Simulation summary

Q: What does DFT-PBE give for Al₃Ga₃In₂N₈ (Pm)?
A: The CBM effective mass is 0.18 m_e.

Q: What does PET-OMat-S (machine-learned potential) give for Co3Au3Sn2 (P-6m2)?
A: The polycrystalline shear modulus in the Voigt-Reuss-Hill approximation is 18.93 GPa, the Hill Young's modulus EH is 53.72 GPa, the elastic stiffness coefficient c11 is 115.7 GPa, the elastic stiffness coefficient c12 is 104.7 GPa, the elastic stiffness coefficient c13 is 97.94 GPa and the elastic stiffness coefficient c33 is 177.3 GPa.

Q: What does DFT-PBE give for SnSi4C5 (R3m) (+2.25% shear strain between [1-100] and [0001])?
A: The hole effective mass mh* harmonically averaged over directions is 0.612 m_e, the strain energy Es is 2.278 meV per atom and the shear stress τ is 2.804 GPa.

Task: estimate the PET-OMat-S (machine-learned potential) result for Ta₂W (P3̄m1).
Answer: lowest Γ-point phonon frequency excluding acoustic modes (imaginary reported as negative) 110.8 cm-1

Q: What does PBE+U give for Ti₃FeRbO₈ (Cm)?
A: The cell parameter a is 14.45 Å, the unit-cell parameter b is 3.022 Å, the length of lattice vector c is 10.24 Å and the β angle of the conventional unit cell is 134.5 °.

Q: What does HSE06@PBE give for Al2InGaO6 (P-6m2)?
A: The computed E_gap is 3.3 eV.

Task: estimate the WC result for RuPbPAs (P3m1).
Answer: density of states N(E) averaged over approximately EF ± 0.2 eV 0.555 states/eV per atom and average band velocity magnitude at EF 5.167 10⁵ m/s

Q: What does DFT-PBE give for NiPdPtFe (Cmmm) (under biaxial strain of +1.5% in the (001) plane)?
A: The longest Ni bond length in the first coordination shell is 2.861 Å and the strain perpendicular to the (001) plane is -1.098 %.

Q: What does DFT-PBE give for Rb2CdHfTe4 (P-6m2)?
A: The cell volume per atom is 43 A^3/atom.

Task: estimate the DFT (LDA) result for GeSiO₄ (C2) (under biaxial strain of -1% in the (001) plane).
Answer: cell volume per atom 14 A^3/atom

Task: estimate the MACE-MPA-0 (machine-learned potential) result for Mg4PbP2Sb2 (P4/mmm).
Answer: lowest Γ-point phonon frequency excluding acoustic modes (imaginary reported as negative) -42.10 cm-1

Q: What does PBE+D3(BJ) give for MoWS₂Se₂ (P6̄m2) (under biaxial strain of +1% in the (0001) plane)?
A: The cell parameter a is 3.246 Å, the length of lattice vector c is 12.38 Å, the density ρ is 7.380 g/cm³, the mean nearest-neighbor separation is 2.475 Å, the shortest Se–neighbor distance in the first coordination shell is 2.528 Å and the longest Se bond length in the first coordination shell is 2.528 Å.

Q: What does rigid-ion Morse (force field) give for ZnMgO₂ (R3m) (under biaxial strain of +1.5% in the (0001) plane)?
A: The strain energy Es is 3.818 meV per atom and the mean in-plane stress σ∥ (positive = tensile) is 3.387 GPa.

Task: estimate the WC result for BiPtRhLi (F4̄3m) (remark: doubtful: the average over energy may be far from the value at the Fermi level itself, and can even change the other way).
Answer: density of states N(E) averaged over approximately EF ± 0.2 eV 0.877 states/eV per atom

Task: estimate the DFT-r2SCAN result for wurtzite ZnS (P6₃mc).
Answer: lowest Γ-point phonon frequency excluding acoustic modes (imaginary reported as negative) 71.85 cm-1, mean high-frequency relative permittivity 5.381, directionally averaged long-wavelength refractive index 2.320 and linear birefringence (e-ray index minus o-ray index) 0.024
Experimentally, ZnS (F-43m) has a refractive index of 2.26 (infrared ATR crystal). Experimentally, ZnS (phase not stated) has an electronic permittivity of 5.2 (optical dielectric constant). Experimentally, ZnS (wurtzite, P63mc) has a size of the birefringence of 0.004 (single crystal, at 1400 nm).

Q: What does DFT (LDA) give for CuAu-ordered GaInSb₂ (remark: doubtful)?
A: The elastic stiffness coefficient c13 is 38.61 GPa, the elastic stiffness coefficient c33 is 75.23 GPa and the elastic stiffness coefficient c44 is 32.95 GPa.

Task: estimate the PBE+D3(BJ) result for ZnSiN₂ (P3m1).
Answer: formation energy -0.6 eV/atom

Q: What does DFT-PBE give for BeK₄PAs (R3m) (sheared by +3.38% between the [11̄00] and [0001] axes)?
A: The CBM effective mass is 0.28 m_e.

Q: What does EAM (force field) give for L12 FeNi₃?
A: The polycrystalline P-wave velocity is 5.394 km/s, the transverse elastic wave velocity in the polycrystal is 2.838 km/s and the Debye temperature from elastic constants is 423.6 K.
In the lab, FeNi3 (phase not stated) shows a Debye temperature of 400 K (calorimetric, approximate value, specific heat).

Task: estimate the rev-vdW-DF2 result for SnGe₄STe₄ (R3m) (+2.4% equibiaxial strain in (0001), other strain components zero).
Answer: computed E_gap 0.7 eV

Task: estimate the AM05 result for Zr₃HfC₄ (Pm3̄m).
Answer: cell volume per atom 13 A^3/atom

Task: estimate the DFT-PBEsol result for HfAl₂PbO₆ (I4̄2m).
Answer: CBM effective mass 1.00 m_e

Q: What does HSE06@PBE give for CaKCO₃F (P6̄m2) (under biaxial strain of +1% in the (0001) plane)?
A: The computed min. direct gap is 6.157 eV.

Q: What does EAM (force field) give for Cu2AgAl (Fm-3m) (remark: without LO-TO splitting)?
A: The ω_max(Γ) is 226 cm-1.

Task: estimate the SevenNet-0 (machine-learned potential) result for Cd₂Pb₈S₅Te₅ (Cm) (uniaxial strain ε = -2% along [100]).
Answer: strain energy Es 0.741 meV per atom and uniaxial stress (+ tensile, − compressive) -0.881 GPa

Q: What does MACE-MPA-0 (machine-learned potential) give for TiZrPb₂O₆ (Pmm2) (remark: doubtful: it relaxed to a cell whose proportions differ from the given one's by over 8%)?
A: The bulk modulus B is 64 GPa.
In experiments on PbZr0.5Ti0.5O3 (alloy), the bulk modulus is 76 GPa (ceramic, sample possibly porous).

Q: What does DFT-r2SCAN give for Nb₅Ta₃N₈ (P3m1) (+1.5% strain along the [0001] axis, no transverse cell relaxation)?
A: The mean nearest-neighbor separation is 2.240 Å, the shortest N–neighbor distance in the first coordination shell is 2.235 Å and the longest N bond length in the first coordination shell is 2.254 Å.

Task: estimate the MACE-MPA-0 (machine-learned potential) result for SnHf₂SiO₈ (Immm).
Answer: cell volume per atom 11 A^3/atom

Task: estimate the SevenNet-l3i5 (machine-learned potential) result for Y₂NBr₃ (Ibam).
Answer: cell volume per atom 25 A^3/atom

Task: estimate the MACE-MPA-0 (machine-learned potential) result for Hg₄PbSeTe₄ (R3m).
Answer: cell volume per atom 38 A^3/atom

Task: estimate the PET-OMat-S (machine-learned potential) result for cristobalite-type BAsO₄ (I4̄).
Answer: cell volume per atom 12 A^3/atom
As measured, it has a volume of 11.26 Å³/atom (diffraction).

Task: estimate the DFT-PBEsol result for CdZn2In2O6 (R3m) (-1.6% biaxial strain in the (11-20) plane).
Answer: CBM effective mass 0.12 m_e